Computed values

- Zr2TeSe (P21/m): r2SCAN meta-GGA volume per atom 22.5 Å^3/atom
- SrMgYTaO<sub>6</sub> (No. 216): r2SCAN meta-GGA volume per atom 12.2 Å^3/atom
- TiNb<sub>2</sub>Mo<sub>3</sub> (No. 65), +1.5% biaxial strain in the (010) plane: DFT (PBEsol) volume per atom 16.1 Å^3/atom
- Pd<sub>2</sub>AuBi<sub>4</sub> (No. 166), at 2 GPa: r2SCAN meta-GGA volume per atom 24.6 Å^3/atom
- Ni<sub>3</sub>AgSn<sub>2</sub>Sb (No. 8), -3% biaxial strain in the (100) plane: r2SCAN+rVV10 volume per atom 16.7 Å^3/atom
- Pt<sub>5</sub>CuP (No. 123), +2.4% uniaxial strain along [100]: DFT (PBEsol) volume per atom 14.6 Å^3/atom
- MgInFeCl<sub>6</sub> (No. 149): MACE-MPA-0 (machine-learned potential) volume per atom 26.0 Å^3/atom
- platinum monosulfide (No. 131), -1.5% biaxial strain in the (001) plane: r2SCAN meta-GGA volume per atom 18.3 Å^3/atom [measured: unstrained PtS (P42/mmc): volume 18.36 Å³/atom (diffraction)]
- LaHgSbS (No. 166), -2.4% biaxial strain in the (0001) plane: DFT (PBEsol) volume per atom 27.1 Å^3/atom
- double perovskite strontium aluminum niobate, +2.4% uniaxial strain along [111]: PET-OMAD-S (machine-learned potential) volume per atom 11.9 Å^3/atom
- Mn<sub>2</sub>Pt<sub>2</sub>Ni<sub>7</sub> (No. 12): PET-OMat-S (machine-learned potential) volume per atom 12.2 Å^3/atom
- Cd<sub>6</sub>HfO<sub>8</sub> (No. 225), at 2 GPa: DFT (PBEsol) volume per atom 13.5 Å^3/atom